Computed values

Hf2NbMoN4 in P-6m2, hexagonal (-0.5% equibiaxial strain in (0001)) was studied in DFT-PBEsol, where its density of states within about 0.2 eV of the Fermi level equals 0.415 states/eV per atom, its energy relative to the unstrained cell equals 1.106 meV/atom and its mean in-plane stress, positive in tension equals -3.210 GPa. Within AM05, strontium stannate in Imma, orthorhombic (remark: doubtful) is found to have a hole mass (harmonic mean over directions) of 1.849 m_e. Within RPBE, NaCl-type gallium arsenide is found to have a volume of 20 Å³ per atom. Experiment gives GaAs (F-43m) a volume of 22.59 Å³/atom (diffraction). Within rSCAN, rock-salt scandium nitride in Fm-3m, cubic is found to have a volume of 11 Å³ per atom. In experiments on ScN (Fm-3m), the volume is 11.39 Å³/atom (diffraction). Within LAK, TiNbRu4Al2 in P4/mmm (+2% biaxial strain in the (001) plane, other dimensions held) is found to have a density of states within about 0.2 eV of the Fermi level of 0.621 states/eV per atom. Au2SrSnO4 in P-3m1, trigonal (+2.4% equibiaxial strain in (10-10)) was studied in DFT-PBEsol (remark: doubtful: the average over energy may be far from the value at the Fermi level itself, and can even change the other way), where its density of states within about 0.2 eV of the Fermi level equals 0.708 states/eV per atom. Within rev-vdW-DF2, LuGa3 in Pm-3m is found to have a volume of 18 Å³ per atom. As measured, it has a volume of 18.11 Å³/atom (diffraction). Within DFT-PBE, ScInN2 in Pmm2 (+1.5% biaxial strain in the (001) plane) (remark: doubtful) is found to have a hole mass (harmonic mean over directions) of 0.582 m_e. Within DFT-r2SCAN, Ta2ZrMoC2 in P3m1, trigonal is found to have a density of 11.22 g/cm³, a mean distance to the nearest neighbour of 2.192 Å, a lattice constant a of 3.136 Å, a lattice constant c of 9.959 Å and a mean distance from the Zr site to its 3 nearest neighbours of 2.283 Å. Within DFT (LDA), RuRhAl2 in P2/m, monoclinic (atomic ordering with P4/mmm symmetry) is found to have a calculated band gap of 0.0 eV. WNb2 in P-3m1 (+1% biaxial strain in the (0001) plane, other dimensions held) was studied in DFT-PBEsol (remark: doubtful), where its mean Fermi velocity equals 4.842 10⁵ m/s. RhCo in P3m1, trigonal (P3m1 site ordering, fraction of unlike pairs = 12%) was studied in DFT-PBEsol, where its calculated band gap equals 0.0 eV.